orthorhombic BaPbZr2O6 (Pmm2), F incorporated on the O sublattice (2-fold site), 16.7% F doping; PBEsol; calculated largest spacing between adjacent energy levels near the Fermi level: 1.892 eV; calculated HOMO-LUMO energy gap ΔEHL: 0.000 eV
ordered W0.5Mo0.5S1.25Se0.75, I incorporated on the Se sublattice (site 2 of 3) in a sheet, 16.7% I doping; r2SCAN; calculated largest spacing between adjacent energy levels near the Fermi level: 0.853 eV; calculated HOMO-LUMO energy gap ΔEHL: 0.574 eV
Sc2InN3 (Immm); PBE0+D3(BJ); calculated largest spacing between adjacent energy levels near the Fermi level: 2.953 eV; calculated HOMO-LUMO energy gap ΔEHL: 2.953 eV
BiSb3Se3Te3 (Cm); r2SCAN+D4; calculated largest spacing between adjacent energy levels near the Fermi level: 0.307 eV; calculated HOMO-LUMO energy gap ΔEHL: 0.307 eV
rhombohedral ordered Mg0.4Cd0.2Zn0.4O (R3m), neutral Zn interstitial, 30 atoms/cell; r2SCAN; calculated largest spacing between adjacent energy levels near the Fermi level: 0.796 eV; calculated HOMO-LUMO energy gap ΔEHL: 0.796 eV
θ-alumina, Si incorporated on the Al sublattice (6-fold site), 1 in every 12 substituted; vdW-DF-C09; calculated largest spacing between adjacent energy levels near the Fermi level: 4.119 eV; calculated HOMO-LUMO energy gap ΔEHL: 0.000 eV [measured: undoped Al2O3 (θ, C2/m): band gap = 7.4 eV]
tetragonal InGa2N3 (I-4m2), neutral N interstitial, biaxially strained by +2% in the (001) plane (ordered-cell indices), supercell of 30 atoms; LDA; calculated largest spacing between adjacent energy levels near the Fermi level: 0.752 eV; calculated HOMO-LUMO energy gap ΔEHL: 0.000 eV
molybdenite (molybdenum disulfide) (P63/mmc), neutral S interstitial, 24 atoms/cell; HSE06; calculated largest spacing between adjacent energy levels near the Fermi level: 0.976 eV; calculated HOMO-LUMO energy gap ΔEHL: 0.976 eV
rhombohedral MgSnN2 (magnesium tin nitride) (R3m), neutral Mg-on-Sn antisite defect, 28 atoms/cell; r2SCAN; calculated largest spacing between adjacent energy levels near the Fermi level: 0.302 eV; calculated HOMO-LUMO energy gap ΔEHL: 0.147 eV [measured: undoped MgSnN2 (alloy, Fm-3m): band gap = 2.3 eV]
ZrSiC2 (R3m), Hf substituting for Zr, 1 in 7; HSE06@PBE; calculated largest spacing between adjacent energy levels near the Fermi level: 1.944 eV; calculated HOMO-LUMO energy gap ΔEHL: 1.944 eV
CuPt-ordered In0.5Al0.5P (R3m); revPBE; calculated largest spacing between adjacent energy levels near the Fermi level: 1.457 eV; calculated HOMO-LUMO energy gap ΔEHL: 1.457 eV [measured: In0.5Al0.5P (alloy, F-43m): smallest direct gap = 2.61 eV (film, 6e+17 carriers per cm³, p-type cladding layer in laser structure, photoreflectance)]
cubic Ba2ZrSnO6 (Fm-3m), neutral Sn vacancy defect, 40 atoms/cell; PBE (remark: doubtful: the moment doesn't fit the electron count, so bands are partly filled on this k-mesh); calculated largest spacing between adjacent energy levels near the Fermi level: 3.303 eV; calculated HOMO-LUMO energy gap ΔEHL: 0.000 eV [measured: undoped BaZr0.5Sn0.5O3 (alloy, Pm-3m): band gap = 4.2 eV (UV-vis diffuse reflectance at room temperature)]
MgO (Fm-3m), F substituting for O, 6.25% F; PBEsol; calculated largest spacing between adjacent energy levels near the Fermi level: 4.086 eV; calculated HOMO-LUMO energy gap ΔEHL: 0.000 eV [measured: undoped MgO (magnesia, Fm-3m): band gap = 7.8 eV]
Cs2IBr (P4/mmm); r2SCAN+D4; calculated largest spacing between adjacent energy levels near the Fermi level: 4.651 eV; calculated HOMO-LUMO energy gap ΔEHL: 4.651 eV
Ge3N4 (I-43d); HSE06@PBE; calculated largest spacing between adjacent energy levels near the Fermi level: 3.001 eV; calculated HOMO-LUMO energy gap ΔEHL: 3.001 eV
GeSi2N4 (Pm), neutral N vacancy (site 3 of 8), 28-atom cell; HSE06; calculated largest spacing between adjacent energy levels near the Fermi level: 2.033 eV; calculated HOMO-LUMO energy gap ΔEHL: 0.000 eV
rhombohedral MnSe (manganese selenide) (R-3m), Sb incorporated on the Mn sublattice, 1 in every 14 substituted; PBEsol; calculated largest spacing between adjacent energy levels near the Fermi level: 0.353 eV; calculated HOMO-LUMO energy gap ΔEHL: 0.000 eV [measured: undoped MnSe (NaCl type, Fm-3m): band gap = 2.5 eV]
LaPO4 (I41/amd), N substituting for O, 1 in 24; r2SCAN+D3(BJ)-ATM; calculated largest spacing between adjacent energy levels near the Fermi level: 3.196 eV; calculated HOMO-LUMO energy gap ΔEHL: 1.277 eV [measured: undoped LaPO4 (P21/c): band gap = 8.7 eV]
trigonal MgIn2HfO6 (P-3m1); optB88-vdW; calculated largest spacing between adjacent energy levels near the Fermi level: 1.547 eV; calculated HOMO-LUMO energy gap ΔEHL: 1.547 eV
trigonal ordered Cd0.5Zn0.5Te (P3m1), Li incorporated on the Zn sublattice, 1 in every 9 substituted; PBE; calculated largest spacing between adjacent energy levels near the Fermi level: 0.799 eV; calculated HOMO-LUMO energy gap ΔEHL: 0.000 eV
orthorhombic ordered Ge0.25Si0.75O2 (Cmmm); HSE06@PBE; calculated largest spacing between adjacent energy levels near the Fermi level: 5.572 eV; calculated HOMO-LUMO energy gap ΔEHL: 5.572 eV
HfSiO4 (P21), Al substituting for Si (site 1 of 2), 1 in 4; PBEsol; calculated largest spacing between adjacent energy levels near the Fermi level: 4.637 eV; calculated HOMO-LUMO energy gap ΔEHL: 0.000 eV [measured: undoped HfSiO4 (amorphous): band gap = 6.0 eV]
tetragonal K2RbCl3 (I4/mmm); HSE06; calculated largest spacing between adjacent energy levels near the Fermi level: 6.430 eV; calculated HOMO-LUMO energy gap ΔEHL: 6.430 eV
Al4Se3S (R3m); HSE06; calculated largest spacing between adjacent energy levels near the Fermi level: 1.898 eV; calculated HOMO-LUMO energy gap ΔEHL: 1.898 eV